Computed values

vdW-DF-cx predicts that ReMo2 in Fmmm has an incompressibility of 315 GPa.

PBEsol predicts that ordered Hg0.5Zn0.5Se(11-20) surface in R3m (4.1 Å film) has a surface energy σ of 0.2 J/m².

PBEsol predicts that Al6C3SeS2(10-10) surface in P31m (10.4 Å film) has a mean distance to the closest neighbouring atom of 2.016 angstrom, a distance between the top and bottom atomic planes of the slab of 9.221 angstrom and a shortest interatomic distance of 1.835 angstrom.

PBEsol predicts that Ag substituting for Ti (AgTi) in NbTiGe2 in Amm2 (11.1% Ag) has an electronic DOS in a window of about ±0.4 eV centered on the Fermi energy of 0.637 states/eV per atom.

PET-OMat-S (machine-learned potential) predicts that Zr substituting for Hf (ZrHf) (4-fold site) in Hf3Ge2 in P4/mbm (1 in 18) has a substitution energy of -0.2 eV.

PBE gives LiCa3 in Pm-3m (remark: doubtful: it includes the strain energy of another functional's geometry) a ΔH_mix from the Fm-3m end members Ca and Li of 45.28 meV atom⁻¹.

PBEsol predicts that the (11-20) surface of In2Ga2AlP5 in R3m (4.0 Å film) has an electron affinity of 3.8 eV.

PBEsol gives ordered PbS0.5Se0.5 in P4/mmm an a-axis lattice constant of 4.248 angstrom and a c-axis lattice parameter of 6.004 angstrom.

PBEsol gives In3NAs2(100) surface in I-4m2 (4.1 Å film) a calculated E_g (direct) of 0.215 eV.

Measurements on Y2O3 (cubic, Ia-3) find a mean surface energy of 1.66 J/m² (surface enthalpy). PBEsol predicts that the (0001) surface of A-type Y2O3 in P-3m1 (5.9 Å film) has a surface energy σ of 0.9 J/m².

rev-vdW-DF2 gives SnGeSeTe in Pmn21 a formation enthalpy of -0.2 eV/atom.

PW91 predicts that the (11-20) surface of HfSiC2 in P3m1 (5.0 Å film) (remark: doubtful: it includes the strain energy of another functional's geometry) has a surface energy σ of 1.6 J/m².

PBE predicts that AlGa2P2As in Imm2 has a hole effective mass (harmonic mean over directions) of 0.216 m_0.

PET-MAD-S 1.6 (machine-learned potential) predicts that a neutral S vacancy (next to 6 Cd) in PbCd4S5 in C2/m (30-atom cell, from the pure elements) has an E_form of 3.3 eV.

PBE gives B4As2BiSb in P-42m a volume of 17 Å³ per atom.

Experimentally, YNbO4 (C2/c) has a volume of 12.22 Å³/atom (diffraction). PBEsol gives YNbO4 in P21 a volume of 12 Å³ per atom.

r²SCAN predicts that the (11-20) surface of TaW2C3 in P-6m2 (8.8 Å film) has a work function of 4.5 eV.

In the lab, GaSe (phase not stated) shows a formation enthalpy of -38 kcal/mol, or -0.824 eV/atom (298 K). PBE+D3(BJ) predicts that 2H beta-gallium monoselenide has a formation enthalpy of -0.6 eV/atom.

r²SCAN gives the (11-20) surface of GaAlAs2 in P3m1 (16.0 Å film) a surface energy σ of 0.7 J/m².

optB86b-vdW gives MoSi(001) surface in P213 (7.3 Å film) an electronic DOS in a window of about ±0.2 eV centered on the Fermi energy of 0.753 states/eV per atom.

Measurements on Cd0.25Zn0.75O (alloy, P63mc) find a band gap of 2.46 eV (film, near-band-edge luminescence). PBE0@PBE gives ordered Cd0.25Zn0.75O in Cm a calculated energy band gap of 2.7 eV.

PBE predicts that a neutral vacancy on the Zn sublattice (VZn) (site 2 of 2) in Zn2CdS3 in R3 (24-atom cell, from the pure elements) has an E_form of 4.1 eV.

r²SCAN gives 4H-carborundum(10-10) surface (10.7 Å film, hydrogen-capped) a z_max − z_min of the non-H nuclei in the slab of 9.741 angstrom and a closest contact distance among atoms other than hydrogen of 1.872 angstrom.

PBE gives ordered Ta0.5Nb0.5S2 in P-6m2 (remark: doubtful) an electronic DOS in a window of about ±0.4 eV centered on the Fermi energy of 0.666 states/eV per atom.